Computed values

Formula  Space group  Case  Method  Calculated band gap Eg [eV]  measured
Li2HgSiS2Se2  Fmm2  -  HSE  2.28  -
Cu₂CdSiS₄  C2  -  evGW@r2SCAN  2.28  Cu2CdSiS4 (Pmn21): band gap = 2.52 eV (powder, UV/Vis/NIR diffuse reflectance)
SnSiO₄  Pmma  -  HSE  4.34  -
Mn₆GaGe  P4/mmm  biaxially strained by +1% in the (100) plane  GGA-PBEsol  0.00  -